DFT results

Cd3BN3 (space group P4/mmm), under uniaxial strain of -1% in the [100] direction; rev-vdW-DF2; average DOS within approximately ±0.2 eV of the Fermi level 0.081 states/eV per atom
lead indium vanadium oxide (Pb2InVO6) (space group Pmm2); rev-vdW-DF2; calculated minimum direct energy gap 1.310 eV
calcium bismuth tantalum oxide (Ca2BiTaO6) (space group I4/m); PBEsol; conduction-band effective mass 0.61 m_e
HfSSe (space group P2/m), +0.75% isotropic strain within the (100) plane; PBE+D3(BJ); E_strain 0.910 meV/atom; mean in-plane stress (negative in compression) 1.128 GPa
potassium barium silicide (K2BaSi4) (space group Ima2); HSE03; calculated minimum direct energy gap 1.651 eV
silver manganese oxide (Ag2Mn9O19) (space group C2/m); PBE+U; heat of formation -1.5 eV atom⁻¹
AlBNP (space group Cm), uniaxially strained by +1% along [001], zero transverse strain; PBEsol; average DOS within approximately ±0.2 eV of the Fermi level 0.130 states/eV per atom; E_strain 0.943 meV/atom; uniaxial stress (+ tensile, − compressive) 2.710 GPa
zirconium molybdenum carbide (ZrMoC2) (space group P4/mmm); r2SCAN; Debye temperature from elastic constants 722.8 K
Hg2ClI (space group I4mm), under uniaxial strain of +1% in the [110] direction; r2SCAN+D3(BJ); mean transverse normal strain -0.055 %
Zn2SSe (space group P3m1); PET-OMat-S+D3(BJ) (machine-learned potential); average volume per atom 21 Å3/atom
niobium zirconium oxide (Nb3ZrO8) (space group Pmm2); r2SCAN+rVV10 (remark: doubtful); average DOS within approximately ±0.4 eV of the Fermi level 0.744 states/eV per atom
WRuAs2Cl2 (space group P-6m2); PBE+D3(BJ); average volume per atom 18 Å3/atom
B1 silver(I) chloride; PET-OMat-S (machine-learned potential); average volume per atom 22 Å3/atom; vs expt.: volume = 21.33 Å³/atom (diffraction)
Mg6TeS2Se3 (space group C2); mBJ; calculated minimum direct energy gap 3.709 eV
lead cadmium sulfide (Pb2CdS3) (space group P-3m1); LDA; conduction-band effective mass 0.23 m_e
lithium orthotitanate (space group Cmcm), [001], [010] shear strain component = +6.75%; PBEsol; E_strain 6.613 meV/atom; τ 3.176 GPa